First-principles data

CrO (space group P42/mmc) by r2SCAN+U => bulk modulus K 151 GPa
trigonal MnAl₂VSe₅ (space group P3m1, No. 156) by r²SCAN => magnetic moment 0.00 μB/atom
triclinic Cu₂Ga₂O₅ (space group P1̄, No. 2) by r²SCAN => mass density 6.14 g cm⁻³, energy above the convex hull of competing phases 47 meV/atom, energy of cohesion 4.53 eV atom⁻¹
monoclinic Hf₃V₂O₈ (space group P2/c, No. 13) by r²SCAN => heat of formation -3.26 eV atom⁻¹
rhombohedral Gd₇Ni₄Sb₇ (space group R3, No. 146) by r²SCAN (remark: the magnetic order is undecided) => magnetic moment 0.00 μB/atom
orthorhombic GdNbSiN₄ (space group Pnma, No. 62) by r²SCAN => average volume per atom 13.5 Å³/atom
hexagonal TaFe₂AlC₂ (space group P6₃/mmc, No. 194) by r²SCAN => magnetic moment 0.00 μB/atom
hexagonal zinc oxide (ZnO) (space group P6₃/mmc, No. 194) by r²SCAN => mass density 6.87 g cm⁻³, energy above the convex hull of competing phases 196 meV/atom, energy of cohesion 3.60 eV atom⁻¹; vs experiment: ZnO (hexagonal, P63mc): cohesive energy 724 kJ/mol (atomization energy at 0 K); ZnO (zincite, P63mc): density 5.68 g/cm³ (from specific gravity)
monoclinic Ge₂Bi₅ (space group C2/m, No. 12) by r2SCAN+rVV10 => average volume per atom 30.7 Å³/atom
rhombohedral AuRhS₂ (space group R3̄m, No. 166) by AFQMC on cohesion (with the RPA's size correction) => E_coh (AFQMC) 4.31 eV atom⁻¹, correlation share of E_coh 63 %
orthorhombic Zr₂ZnN (space group Cmcm, No. 63) by r²SCAN => magnetic moment 0.00 μB/atom
monoclinic Na₂SnTeO₆ (space group P2₁/c, No. 14) by r²SCAN => average volume per atom 11.4 Å³/atom; vs experiment: volume 11.35 Å³/atom (diffraction)
hexagonal CaBe₅P₄ (space group P6₃mc, No. 186), (0001) surface by r²SCAN (remark: may be polar) => surface energy σ 0.58 J m-2
rhombohedral Ti₅B₈N (space group R3̄m, No. 166) by r²SCAN => heat of formation -1.20 eV atom⁻¹
monoclinic Ru₃As₂ (space group P2₁/m, No. 11) by r2SCAN+rVV10 => magnetic moment 0.00 μB/atom
tetragonal ordered Mg₀.₂₅Cd₀.₅Zn₀.₂₅Te (space group I4̄, No. 82) by r²SCAN => heat of formation -0.68 eV atom⁻¹
triclinic AgCu₂PO₄ (space group P1̄, No. 2) by r2SCAN+rVV10 => average volume per atom 11.7 Å³/atom
triclinic Mo₂Te₃ (space group P1̄, No. 2) by r2SCAN+rVV10 => average volume per atom 26.5 Å³/atom
orthorhombic InOsO₄ (space group P2₁2₁2, No. 18) by HSE06 => mean AM spin splitting at the HSE06 level 0.067 eV
monoclinic Cr₂Se₂S (space group C2/c, No. 15), (100) surface by r2SCAN+rVV10 => surface energy σ 1.08 J m-2
orthorhombic Fe₃CoB₃ (space group Pmc2₁, No. 26) by r²SCAN => average volume per atom 8.5 Å³/atom
orthorhombic Sr₃Mo₂Al₃ (space group Cmcm, No. 63) by r²SCAN => heat of formation 0.22 eV atom⁻¹
monoclinic PdTiS₂ (space group C2/m, No. 12) by r2SCAN+rVV10 (remark: the magnetic order is undecided) => maximum atomic magnetic moment μ_max 0.17 μ_B, net magnetization 0.01 T, magnitude of the spin polarization at the Fermi level 9 %, energy by which FM order is favored over the best competing order 1 meV per magnetic atom
CuMnGaO3 (space group P3m1) by r2SCAN+U => bulk modulus K 143 GPa
hexagonal V₂AsSe (space group P6̄m2, No. 187) by r²SCAN => maximum atomic magnetic moment μ_max 1.97 μ_B, net magnetization 0.00 T, energy by which FM order is favored over the best competing order -131 meV per magnetic atom
tetragonal TiTa₃C (space group P4/nmm, No. 129) by r²SCAN => average volume per atom 15.2 Å³/atom
tetragonal barium cuprate (BaCuO₂) (space group P4₂/mmc, No. 131) by r2SCAN+U => magnetic moment 0.00 μB/atom
MnCo2As2 (space group P4mm) by r2SCAN+rVV10 => average volume per atom 15.4 Å³/atom
Mn4CN (space group P-6m2), double counting: fixed, bands: pbesol, kelvin: 600 by PBEsol+DMFT at 600 K with a fixed double counting, paramagnetic => paramagnetic DMFT band gap 0.0 eV, maximum persistent local moment μ_loc (one Cartesian component, paramagnetic DMFT) 2.90 μ_B, largest DMFT instantaneous local moment m_inst along the spin quantisation axis 3.32 μ_B
tetragonal Fe₈Ti₃O₁₆ (space group I4̄2d, No. 122) by r2SCAN+U => bulk modulus K 137 GPa
Sn14Si16Bi5 (space group P-3), no spin by r²SCAN => heat of formation 0.10 eV atom⁻¹
monoclinic Ta₂S₅ (space group C2/m, No. 12) by HSE06 => computed smallest valence-to-conduction band separation at the same k-point 1.38 eV, computed band gap in the presence of spin-orbit coupling 0.97 eV